First-principles data

cubic In$_{2}$Ge$_{2}$O$_{7}$ by DFT-HSE06 => net magnetic moment μ 0.00 μB/atom
Sc4HfN4 (space group I4/m) by the Boltzmann equation for a metal (on r2SCAN's electron-phonon coupling, with PBEsol's spin-orbit correction) => electron λ$_{mfp}$ (300 K, r2SCAN, any SOC correction applied) 9.1 nm, ρ$_{ph}$(300 K) from r2SCAN with any SOC correction 25.47 uOhm cm, ρ(300 K) for 8 nm × 8 nm wire (r2SCAN, SOC-corrected where applicable) 46.7 uOhm cm, Drude relaxation time at 300 K (r2SCAN, with any spin-orbit correction) 16.9 fs, r2SCAN electrical resistivity anisotropy ratio (max/min, including any SOC correction) 1.58, ρ$_{ph}$(300 K) along the best-conducting direction (r2SCAN, SOC-corrected where applicable) 22.34 uOhm cm
hexagonal Al$_{3}$RuSc$_{2}$ (space group P6$_{3}$/mmc, hexagonal) by r2SCAN+rVV10 => middle principal plasma frequency normalised by the highest 0.90, solar-weighted absorptance of a planar surface 43 %, luminous transmittance in daylight (10 nm film) 22 %, Q$_{LSP}$ (−ε′/ε″) at 633 nm 0.03, reflectance at 633 nm 57 %, absolute reflectance anisotropy between polarizations at 633 nm 5 points
tetragonal Mo$_{4}$VSi$_{3}$ (space group I4/mcm, tetragonal), (411)-oriented surface by DFT-r2SCAN => work function Φ 4.35 eV
monoclinic TaMgLaCaO$_{6}$ (space group P2$_{1}$, monoclinic) by DFT-HSE06 => theoretical direct band gap 6.05 eV
Sr2CaMoO6 (space group I4/m) by evGW0 => theoretical bandgap 4.47 eV [lab value: Sr2CaMoO6 (P21/c): band gap 2.7 eV (powder, diffuse reflectance)]
rhombohedral AlTbH$_{6}$ (space group R-3m, rhombohedral) by DFT-r2SCAN => formation energy per atom -0.37 eV/atom
monoclinic Rh$_{2}$Th$_{5}$ (space group C2/c, monoclinic), (31-1)-oriented surface by DFT-r2SCAN => surface energy σ 1.28 J/m²